MgZn₂O₃ (Cmc2₁), [010] axis strained uniaxially by -3% by SevenNet-0 (machine-learned potential) → atomic volume 12.2 Å³ per atom
Ru5CoSi2Ge (Amm2) by revPBE → N(E) within ~0.2 eV of E_F 0.815 states/eV per atom, spin polarization near E_F 16.05 %, maximum atom-resolved spin moment 0.868 μ_B
Pb₂PdHgO₄ (P4/mmm), at the lattice parameters of Ba₂PdHgO₄ by GGA-PBEsol (remark: doubtful) → N(E) within ~0.2 eV of E_F 0.222 states/eV per atom
fluorite-type SrF₂ by PET-MAD-S 1.6+D3(BJ) (machine-learned potential) → G_Hill 37.51 GPa, Hill-averaged Young's modulus 96.50 GPa, C11 128.7 GPa, C12 48.54 GPa, C44 35.88 GPa; vs measured: shear modulus 35 GPa (298 K, ultrasonic pulse superposition), Young's modulus 90 GPa (cubic, 293 K, polycrystal average from single-crystal data), C11 124 GPa (cubic, single crystal, 298 K), C12 43.05 GPa (fluorite, single crystal, 300 K, ultrasonic), C44 31.28 GPa (fluorite, single crystal, 300 K, ultrasonic)